Formula; Space group; Case; Theory; Remark; Result; lab value
Fe2Mn; P-3m1; -; PW91; "not the ground state; doubtful"; magnetic moment 0.00 μ_B/atom; -
galena (PbS); Fm-3m; -; LDA; -; mean atomic volume 25.0 Å3/atom; volume 25.86 Å³/atom (120 K, diffraction)
CdAg; P-6m2; (11-20) surface, 7.5 Å film; PBE+D3; -; calculated band gap 0.00 eV; bulk CdAg (Pm-3m): band gap 0 eV (metallic, no gap)
rhombohedral IrCo; R-3m; (11-20) surface plane, 8.0 Å thick; PBE; not the ground state; surface energy 2.56 J/m^2; -
tetragonal MgHg2Te3; I-4m2; (100) surface plane, 9.2 Å thick; r²SCAN; -; CBM depth below vacuum 4.13 eV; -
orthorhombic Ga3PAs2; Pmn21; (100) surface plane, 4.0 Å thick; WC; -; CBM depth below vacuum 3.73 eV; -
CuNi11Al4; Pm-3m; -; PBE; -; mean atomic volume 11.5 Å3/atom; -
CsCl-type HfCo; -; -; r²SCAN; "not the ground state; doubtful"; "density of states within about 0.2 eV of the Fermi energy 0.403 states/eV per atom; spin polarization around the Fermi energy 62.08 %; maximum spin magnetic moment on a single atom 1.351 μ_B"; -
orthorhombic ordered Na0.5Li0.5MgVO4; Amm2; -; CHGNet 0.3.0 (machine-learned potential); -; mean atomic volume 11.9 Å3/atom; -
ilmenite-type LiNbO3; R-3; -; MACE-MPA-0 (machine-learned potential); -; mean atomic volume 11.7 Å3/atom; volume 11.26 Å³/atom (diffraction)
alpha-ZrSi; Pnma; (010) surface, 7.5 Å film; PBE; -; density of states within about 0.2 eV of the Fermi energy 0.453 states/eV per atom; -
In2ClBr; Amm2; -; GLLB-SC; -; effective mass of electrons 0.28 m_0; -
D022 NbAl3; I4/mmm; (100) surface, 7.7 Å film; PBEsol; -; density of states within about 0.2 eV of the Fermi energy 0.586 states/eV per atom; -
SnO; -; F on the O site (F_O) in a sheet, substituted fraction x = 1/18; PBEsol; -; "cell parameter a 3.774 Å; vertical distance between the top and bottom atoms 2.491 Å; avg. dopant–NN distance (4 neighbors) 2.388 Å; relative change in area per atom -0.316 %"; -
tetragonal LaNiBN; P4/nmm; (001) surface plane, 22.4 Å thick; RPBE; -; calculated band gap 0.00 eV; bulk LaNiBN (P4/nmm): band gap 0 eV (a metal, no gap)
tetragonal PbSiGe2; P-4m2; neutral O interstitial defect (O_i), 32-atom supercell; r²SCAN; -; density of states within about 0.4 eV of the Fermi energy 0.068 states/eV per atom; -
monoclinic HfSn3O8; P2/m; Ga on the Sn site (Ga_Sn) (site 2 of 2), substituted fraction x = 1/6; PBE; doubtful; "net magnetic moment of the simulation cell (spin only) 0.151 μ_B; maximum spin magnetic moment on a single atom 0.031 μ_B"; -
orthorhombic ordered Zr0.5Ti0.5N; Pmmn; (010) surface plane, 8.8 Å thick; RPBE; -; work function φ 2.20 eV; -
1T-PtSe2; -; neutral vacancy on the Pt sublattice (V_Pt), (0001) biaxial strain ε = +1.5%, 27-atom cell, Pt-rich limit; PBE; doubtful: it includes the strain energy of another functional's geometry; defect formation energy 1.87 eV; -
TiGe2; -; (010) thin film, ≈11-Å-thick layer; LDA; -; calculated band gap 0.00 eV; -
hexagonal WSe2; P63/mmc; neutral Se self-interstitial (Se_i), 24-atom simulation cell, -1.2% equibiaxial strain parallel to (0001); PBE+D3(BJ); -; largest displacement magnitude among host-lattice atoms 0.326 Å; -
rhombohedral YInAl2N4; R3m; (11-20) surface plane, 7.8 Å thick; HSE06; -; CBM depth below vacuum 2.79 eV; -
rhombohedral Ga2S3; R-3; (11-20) surface plane, 6.2 Å thick; r2SCAN+rVV10; doubtful: the cells may differ in a second way, such as a distortion that only some of them made, so their differences needn't come from the stated change; CBM depth below vacuum 4.07 eV; -
monoclinic NbReGe4; C2/m; (100) surface plane, 16.5 Å thick; PBEsol; -; surface energy 1.50 J/m^2; -